Task: estimate the PBEsol result for tetragonal Fe7CoNi6 in P4/mmm (-1.2% uniaxial strain along [001]).
Answer: volume 11 Å^3/atom

Q: What does PBE+U give for a nanosheet of WMoSe4 (remark: without LO-TO splitting)?
A: The ω_max(Γ) is 331 cm⁻¹.

Q: What does MACE-MPA-0 (machine-learned potential) give for B20 PtAl?
A: The volume is 15 Å^3/atom.

Q: What does GLLB-SC give for ilmenite magnesium metastannate (at 2.5 GPa)?
A: The conduction-band effective mass is 0.38 m_e.

Q: What does PBEsol give for Mg2CdZnTe4 in P3m1 (P3m1 order with 40% unlike pairs)?
A: The relative energy vs. the P3m1 ordering with 20% heteroatomic pairs is 2.284 meV/atom.

Q: What does AM05 give for rhombohedral ScInN2 in R-3m (remark: doubtful: it includes the strain energy of another functional's geometry)?
A: The formation energy is -0.8 eV/atom.

Q: What does HSEsol give for trigonal TiGeSi2O8 in P3m1 (at 5 GPa)?
A: The calculated band gap is 6.3 eV.

Task: estimate the rev-vdW-DF2 result for tetragonal PbSn5O6 in P4mm (+3% biaxial strain in the (001) plane).
Answer: calculated minimum direct band gap 1.455 eV

Q: What does PET-OMat-S (machine-learned potential) give for orthorhombic VNbO4 in Cmmm?
A: The volume is 12 Å^3/atom.

Q: What does rev-vdW-DF2 give for monoclinic MnMoAs2Cl2 in Cm?
A: The electronic density of states near the Fermi level (within about 0.2 eV) is 0.482 states/eV per atom, the spin polarization ratio near the Fermi energy is -4.25 % and the maximum site-projected spin moment is 2.635 μ_B.

Q: What does vdW-DF2 give for cubic perovskite barium tin oxide (+1% uniaxial strain along [111], other dimensions held) (remark: without LO-TO splitting)?
A: The ω_max(Γ) is 516 cm⁻¹.
Experimentally, BaSnO3 (cubic perovskite, Pm-3m) has a highest zone-centre phonon of 723 cm⁻¹ (single crystal, LO3 mode, flux-grown, far-IR spectroscopy).

Task: estimate the PBE result for trigonal Cu4AlGa3O8 in P-3m1.
Answer: volume 11 Å^3/atom

Task: estimate the PBE result for tetragonal Pb2NbSnO6 in P4/mmm.
Answer: electronic density of states near the Fermi level (within about 0.2 eV) 0.317 states/eV per atom

Task: estimate the PBEsol result for A15 Ta3Si in Pm-3n.
Answer: volume 16 Å^3/atom

Q: What does PET-OMat-S (machine-learned potential) give for B2 LaMg in Pm-3m?
A: The longitudinal sound velocity vl (polycrystalline) is 3.473 km/s, the transverse acoustic velocity vT in polycrystalline form is 1.850 km/s and the Debye temperature ΘD from the average sound velocity is 195.4 K.

Q: What does PET-OMat-S (machine-learned potential) give for perovskite KZnF3 in Pm-3m (-1% uniaxial strain along [001])?
A: The volume is 14 Å^3/atom.
In experiments on unstrained KZnF3 (Pm-3m), the volume is 13.29 Å³/atom (diffraction).

Q: What does PBEsol+SOC give for BaSrZr2O6 in P4/mmm?
A: The volume is 14 Å^3/atom.

Q: What does MACE-MPA-0 (machine-learned potential) give for tetragonal Hf2TiCN2 in I4mm (-0.5% biaxial strain in the (001) plane)?
A: The strain energy per atom is 1.074 meV/atom and the mean in-plane stress (negative in compression) is -3.095 GPa.

Task: estimate the PBE result for a nanosheet of MoSeTe (remark: doubtful).
Answer: EA 4.2 eV

Q: What does PET-OMAD-S (machine-learned potential) give for monoclinic Li2HfMoO6 in C2 (-0.8% biaxial strain in the (010) plane)?
A: The volume is 12 Å^3/atom.

Q: What does HSE06 give for SiO2 in P6222 (+0.5% uniaxial strain along [0001])?
A: The calculated minimum direct band gap is 7.691 eV.
As measured, unstrained SiO2 (P42/mnm) has an optical gap of 8.75 eV (single crystal, 290 K, optical absorption threshold).

Task: estimate the PBE result for cubic elemental iron in Fm-3m (remark: doubtful).
Answer: volume 10 Å^3/atom
Measurements on Fe (Im-3m) find a volume of 11.70 Å³/atom (8 K, diffraction).

Q: What does r2SCAN give for monoclinic MnSb2VO6 in C2/c?
A: The maximum site-projected spin moment is 4.460 μ_B.

Q: What does MACE-MPA-0 (machine-learned potential) give for monoclinic Ga2AlBP4 in Pm?
A: The volume is 19 Å^3/atom.

Q: What does LDA give for hexagonal Ti4CdSnC2 in P-6m2?
A: The ρ is 6.532 g/cc, the ⟨dNN⟩ is 2.306 angstrom, the lattice constant a is 3.082 angstrom, the length of lattice vector c is 13.80 angstrom and the mean distance between the titanium site and the 3 closest atoms is 2.095 angstrom.

Q: What does LDA give for trigonal TiSi2C3 in P3m1 (at 15 GPa)?
A: The electronic density of states near the Fermi level (within about 0.2 eV) is 0.317 states/eV per atom.

Q: What does r2SCAN give for Sb2O5 in P21/c?
A: The minimum first-shell distance around Sb is 1.882 angstrom and the maximum first-shell Sb–neighbour separation r_max is 2.148 angstrom.

Task: estimate the SevenNet-l3i5 (machine-learned potential) result for orthorhombic BiPb2NbO6 in Pmm2.
Answer: volume 18 Å^3/atom

Q: What does PBE give for cubic PbHfO3 in Pm-3m?
A: The volume is 14 Å^3/atom.
Experimentally, PbHfO3 (Pbam) has a volume of 13.97 Å³/atom (diffraction).

Task: estimate the PET-OMat-S (machine-learned potential) result for ZrScAuGa in F-43m.
Answer: formation energy -0.6 eV/atom

Task: estimate the PBE+D3(BJ) result for tetragonal CdSnO2 in P4mm (on the lattice of MgSnO2).
Answer: ⟨dNN⟩ 2.193 angstrom and mean distance between the cadmium site and the 4 closest atoms 2.231 angstrom

Q: What does LDA give for a nanosheet of stannous oxide?
A: The EA is 2.7 eV.